Simulation summary

PBEsol predicts that DyNbS4 [I-4m2] (at 2 GPa) has a relative change in volume ΔV/V0 of -4.339 %.
Stillinger-Weber (force field) predicts that ZnS [P63mc] (+3% biaxial strain in the (0001) plane) has an atomic volume of 20.3 Å³ per atom. In experiments on unstrained ZnS (10-layer polytype, P63mc), the volume is 19.76 Å³/atom (diffraction).
HSE06 predicts that a 2D slab of GeSc2Te4 has an E_vac − E_CBM of 4.16 eV.
PBE predicts that lead hafnate [I4/m] has a calculated smallest direct gap of 2.335 eV. As measured, PbHfO3 (perovskite, Pbam) has a band gap of 3.4 eV (optical measurement).
r2SCAN+D3(BJ) gives Ca2CuSbO4 [P4/mmm] (remark: doubtful: it includes the strain energy of another functional's geometry) a ΔEf of -1.92 eV/atom.
GFN1-xTB (tight binding) predicts that Ru11Ni [P-6m2] has an atomic volume of 14.0 Å³ per atom.
r²SCAN gives Al4NP2As [R3m] (remark: doubtful: it includes the strain energy of another functional's geometry) a ΔEf of -0.65 eV/atom.
HSE06 predicts that rock-salt zinc(II) oxide has a calculated smallest direct gap of 3.889 eV. Experimentally, ZnO (wurtzite, P63mc) has a band gap of 3.37 eV.